Calculated properties

Q: What does DFT (LDA) give for monoclinic Ge3 Si1 Ti1 V1 (C2, monoclinic)?
A: The density of states within about 0.2 eV of the Fermi level is 0.418 states/eV per atom.

Experiment gives Na2WO4 (Fd-3m) a volume of 13.59 Å³/atom (298 K, diffraction).
Task: estimate the DFT-PBEsol result for Na2WO4 (Fd-3m).
Answer: volume 13.6 Å³/atom

In the lab, Sn (I41/amd) shows a volume of 27.05 Å³/atom (diffraction).
Task: estimate the DFT-PBEsol result for Sn (Pbam).
Answer: volume 36.3 Å³/atom

Task: estimate the DFT-HSE06 result for cubic Al1 Cu1 Pd1 Rh1 (F-43m, cubic) (+2% biaxial strain in the (111) plane).
Answer: computed band gap 0.00 eV

Task: estimate the SevenNet-l3i5 (machine-learned potential) result for Cs3Ag2Br (P4/mmm) (on the lattice of Cs3Ag2I) (remark: without LO-TO splitting).
Answer: highest zone-center phonon frequency 72 cm-1

Q: What does DFT-r2SCAN give for monoclinic Ge3 S1 Se2 Y6 (C2/m, monoclinic) (+1.5% biaxial strain in the (001) plane, other dimensions held)?
A: The mean distance to the nearest neighbour is 2.906 Å, the shortest distance from S to its first shell of neighbours is 2.959 Å and the longest distance from S to its first shell of neighbours is 2.963 Å.

Task: estimate the r2SCAN+rVV10 result for trigonal Cd3 Mn3 Se4 Te2 (P3m1, trigonal) (on the lattice of Mg3Mn3Se4Te2).
Answer: net magnetic moment 1.25 μB/atom

Task: estimate the CHGNet 0.3.0 (machine-learned potential) result for tetragonal copper cadmium tin sulphide (I-4, tetragonal).
Answer: volume 21.7 Å³/atom

Q: What does GLLB-SC give for Ba4AsSe2Cl (P2/m) (remark: doubtful)?
A: The mean electron effective mass is 0.44 m_e.

When unstrained ZnO (wurtzite, P63mc) is measured, the band gap is 3.2 eV.
Task: estimate the DFT-HSE06 result for zinc monoxide (+4.5% shear strain between [0001] and [11-20]).
Answer: computed band gap 2.46 eV

Q: What does r2SCAN+D3(BJ) give for trigonal Cl1 Sb1 Se1 (P3m1, trigonal)?
A: The lowest optical phonon at the zone centre (negative if imaginary) is 86.35 cm⁻¹.

Task: estimate the DFT-r2SCAN result for monoclinic Cu1 O6 Pb4 Zn1 (C2/m, monoclinic) (on the lattice of Ba4ZnCuO6).
Answer: lowest optical phonon at the zone centre (negative if imaginary) -192.6 cm⁻¹

As measured, CaO (Fm-3m) has a band gap of 6.9 eV (direct, optical).
Task: estimate the HSEsol result for cubic calcia (F-43m, cubic).
Answer: computed band gap 4.60 eV

Task: estimate the DFT-PBEsol result for ScZrTi2P2 (I4mm).
Answer: bulk modulus 143 GPa

Q: What does TASK give for rhombohedral Cd1 Ga4 P4 Se1 (R3m, rhombohedral)?
A: The computed smallest direct gap is 2.223 eV.

Q: What does CHGNet 0.3.0 (machine-learned potential) give for monoclinic Cu2SiS3 (Cc) (+1.5% biaxial strain in the (001) plane)?
A: The volume is 18.0 Å³/atom.